Computed values

At the PBE level, TiV2Mo (F-43m) shows a density of 6.89 g/cm³, an energy relative to competing phases of 57 meV/atom, an E_coh per atom of 5.59 eV per atom and a Fermi-level density of states of 1.49 per eV per atom. At the r2SCAN level, Cs4Ag2Te3 (C2/c, No. 15) shows an energy relative to competing phases of 14 meV/atom. At the r2SCAN level, Li2CdSnS4 (I-42m) shows a V/N of 22.7 A^3/atom. Experiment gives Li2CdSnS4 (Pmn21) a volume of 22.48 Å³/atom (296 K, diffraction). According to r2SCAN, NaGdCl4 (P-1, No. 2) has a largest atomic magnetic moment of 6.94 μ_B, a μ_0M of 0.53 T and an energy change from FM to the most stable non-FM ordering of 0.0 meV per magnetic atom.